Calculated properties

compound & symmetry & system & functional & remark & cell volume per atom [Å³/atom] & experiment \\
\hline
cubic ScCd$_{3}$C & Pm$\bar{3}$m & - & PBE & - & 20.1 & - \\
tetragonal Pb$_{2}$Ga & I4/mmm & - & MACE-MPA-0 (machine-learned potential) & - & 27.6 & - \\
HfVSiGe & Pmm2 & - & PET-MAD-S 1.6 (machine-learned potential) & doubtful: it relaxed to a cell whose proportions differ from the given one's by over 8% & 16.3 & - \\
orthorhombic Eu$_{2}$Sc$_{2}$O$_{5}$ & Ima2 & - & PBE+U & - & 15.2 & - \\
novgorodovaite (CaCH$_{2}$O$_{3}$Cl) & - & (001) in-plane biaxial strain of -1% & PBE & - & 12.2 & unstrained CaCH2O3Cl (C2/m): volume 11.88 Å³/atom (diffraction) \\
Al4PAs3 & Cm & - & r2SCAN & - & 22.3 & - \\
HfTiO4 & R-3m & - & SevenNet-l3i5 (machine-learned potential) & - & 10.1 & - \\
alpha-Si$_{3}$N$_{4}$ & - & - & GFN1-xTB (tight binding) & - & 11.4 & volume 10.49 Å³/atom (diffraction) \\
K2Sn2O3 & I213 & - & PET-MAD-S 1.6 (machine-learned potential) & - & 20.8 & K2Sn2O3 (R-3m): volume 21.28 Å³/atom (diffraction) \\
tetragonal ordered Mg$_{0.5}$Zn$_{0.5}$Te & P$\bar{4}$m2 & - & PBEsol & - & 30.6 & - \\
trigonal ordered Cd$_{0.8}$Hg$_{0.2}$Se & P3m1 & (0001) in-plane biaxial strain of +2.4% & r2SCAN & - & 29.8 & - \\
α-quartz GeO$_{2}$ & - & - & rigid-ion Morse (force field) & - & 16.6 & volume 13.53 Å³/atom (diffraction) \\
monoclinic ordered Ga$_{0.25}$Al$_{0.75}$N & Cc & - & r2SCAN & - & 10.7 & - \\
monoclinic ordered In$_{0.875}$Al$_{0.125}$N & Pm & (001) in-plane biaxial strain of +1% & r2SCAN & - & 15.1 & - \\
cubic perovskite BaTiO$_{3}$ & - & - & PBEsol & - & 12.7 & volume 12.86 Å³/atom (diffraction) \\
orthorhombic Cr$_{2}$B$_{2}$C & Cmcm & - & PBE & - & 7.8 & - \\
CrTi2ZrN4 & P2/m & - & PBEsol & - & 9.7 & - \\
cubic KLaHfNbO$_{6}$ & F$\bar{4}$3m & - & PBEsol & - & 13.3 & - \\
hexagonal ScMn$_{6}$Sn$_{6}$ & P6/mmm & ferromagnetic (0001) sheets with alternating magnetization & PBEsol & - & 16.7 & - \\
hexagonal Cd$_{3}$B$_{2}$Sn$_{3}$C$_{2}$ & P$\bar{6}$m2 & (0001) in-plane biaxial strain of -0.8% & SevenNet-l3i5 (machine-learned potential) & - & 18.1 & - \\
rhombohedral ordered CdS$_{0.5}$Se$_{0.5}$ & R3m & - & LDA & - & 25.7 & - \\
cubic Ni$_{4}$GeS$_{8}$ & F$\bar{4}$3m & - & PET-OMat-S (machine-learned potential) & - & 17.5 & - \\
HfPtGe2 & Pmn21 & - & PET-OMAD-S (machine-learned potential) & - & 17.5 & - \\
zincblende TiC & - & - & CHGNet 0.3.0 (machine-learned potential) & - & 13.0 & TiC (Fm-3m): volume 10.13 Å³/atom (diffraction) \\
Fe4Ta2O9 & P-3c1 & -1.5% biaxial strain in the (0001) plane & MACE-MPA-0 (machine-learned potential) & - & 11.7 & - \\
GeSi13 & R3 & - & LDA & - & 19.7 & - \\
cubic Nb$_{4}$C$_{3}$N & Pm$\bar{3}$m & - & r2SCAN & - & 11.1 & - \\
ScNbSi2 & Pmc21 & -0.5% biaxial strain in the (001) plane & PBE & - & 16.3 & - \\
orthorhombic BaCaPI & Pmm2 & - & PBEsol & - & 44.2 & - \\
PbVOF4 & Fdd2 & - & PBE+U & - & 15.1 & - \\
BiAlAg2Co2 & P3m1 & - & SevenNet-l3i5 (machine-learned potential) & - & 17.9 & - \\
PtIr2CoSi4 & Pm & - & PBEsol & - & 13.7 & - \\